DFT results

TiNbAl<sub>6</sub> (P4/mmm, no. 123) / HSE / V/N 15.7 Å³/atom
MgGa<sub>3</sub> (P4/mmm, no. 123) / TM / V/N 17.1 Å³/atom
PbBi<sub>2</sub>SnO<sub>6</sub> (R3, no. 146) / r²SCAN / V/N 15.7 Å³/atom
ZrS3 (P21/m), -3% uniaxial strain along [010] / rVV10 / V/N 21.1 Å³/atom
RhCu2Al (I4/mmm) / GGA-PBEsol / V/N 12.5 Å³/atom
tetragonal Ru2TbB2 (I4/mmm, no. 139) / GGA-PBEsol / V/N 13.9 Å³/atom
CsCl-type ScPt / DFT-LDA / V/N 16.8 Å³/atom; vs experimental value: volume = 17.48 Å³/atom (diffraction)
LaYGa<sub>2</sub> (Amm2, no. 38) / r²SCAN / V/N 26.2 Å³/atom
CoAlGe (P4/nmm) / r²SCAN / V/N 14.1 Å³/atom
Sn<sub>5</sub>GeSi<sub>3</sub>C (Cm, no. 8), at 1 GPa / optB88-vdW / V/N 25.6 Å³/atom
Pt<sub>2</sub>AuZn<sub>3</sub> (P4/mmm, no. 123), at 3 GPa / r²SCAN / V/N 14.4 Å³/atom
InAl<sub>2</sub>NP<sub>2</sub> (I-4m2, no. 119), -1.5% uniaxial strain along [001] / WC / V/N 17.6 Å³/atom
Ca3Te2Se (Immm) / vdW-DF2 / V/N 32.2 Å³/atom
TaO (R-3m, no. 166) / GGA-PBEsol / V/N 10.8 Å³/atom; vs experimental value: TaO (Fm-3m): volume = 10.50 Å³/atom (diffraction)
LiGaSe2 (I-42d) / r2SCAN+D4 / V/N 23.0 Å³/atom; vs experimental value: LiGaSe2 (Pna21): volume = 22.98 Å³/atom (diffraction)
CsNO<sub>3</sub> (R32, no. 155) / r2SCAN0 / V/N 23.0 Å³/atom; vs experimental value: CsNO3 (P31): volume = 18.00 Å³/atom (diffraction)
In<sub>4</sub>AlSb<sub>5</sub> (I-4m2, no. 119) / GGA-PBEsol / V/N 33.5 Å³/atom
Sn2GeSi9 (P3m1), +1.2% uniaxial strain along [0001] / r2SCAN-L / V/N 22.6 Å³/atom
Y<sub>4</sub>Cu<sub>3</sub>AgSn<sub>2</sub> (Cm, no. 8) / HISS / V/N 22.2 Å³/atom
Sc<sub>2</sub>InGaN<sub>4</sub> (P2/m, no. 10) / PET-OMat-S (machine-learned potential) / V/N 11.5 Å³/atom
Sc<sub>6</sub>NiPd<sub>2</sub>Zn<sub>3</sub> (Cmmm, no. 65) / GGA-PBEsol / V/N 17.3 Å³/atom
Hg<sub>4</sub>As<sub>5</sub>P<sub>3</sub> (P1, no. 1) / HSE / V/N 25.8 Å³/atom
IrSi (P4/nmm, no. 129) / DFT-LDA / V/N 13.5 Å³/atom; vs experimental value: IrSi (Pnma): volume = 13.99 Å³/atom (diffraction)
NiAs-type PtSn (P63/mmc) / GGA-PBEsol / V/N 20.0 Å³/atom; vs experimental value: volume = 19.81 Å³/atom (diffraction)